K3LuF6 (Ia-3), (211) surface
functional: r²SCAN+rVV10
remark: perhaps lowered by a distortion
surface energy γ: 0.59 J/m^2

CsMg(BF₄)₃ (R3̄)
functional: r2SCAN
density ρ: 2.52 g cm⁻³
energy above the lowest-energy combination of other phases: 9 meV/atom
E_coh per atom: 5.12 eV/atom

Zr₃W₂C₄ (P3̄m1)
functional: r2SCAN
net spin moment: 0.00 μB/atom

Zr₂MoCN₂ (I4/mmm)
functional: r2SCAN
density ρ: 7.60 g cm⁻³
energy above the lowest-energy combination of other phases: 135 meV/atom
E_coh per atom: 6.92 eV/atom
D(E_F): 0.31 per eV per atom

Zr30In5Bi18O (P-31m), (10-10) surface
functional: r2SCAN
surface energy γ: 1.04 J/m^2

Mg₂RhGa (P6₃/mmc)
functional: r²SCAN+rVV10
incompressibility: 91 GPa

LiZn2BS4 (Pnma)
functional: r2SCAN
electron band mass: 0.58 m0

two-layer pseudowollastonite (CaSiO3) (C2/c)
functional: r2SCAN
incompressibility: 89 GPa
lab value: bulk modulus 76 GPa (single crystal, single-crystal XRD in diamond anvil cell to 13.6 GPa)

Zr₃GaC₂ (P6₃/mmc)
functional: r2SCAN
incompressibility: 155 GPa

K₄SiSe₂S₂ (P2₁2₁2)
functional: r²SCAN+rVV10
mean atomic volume: 30.0 Å^3/atom

Cu3AuI4 (P-43m), (210) surface
functional: r²SCAN+rVV10
surface energy γ: 0.24 J/m^2

SrMg2P2 (P-3m1)
functional: r2SCAN
mean atomic volume: 23.2 Å^3/atom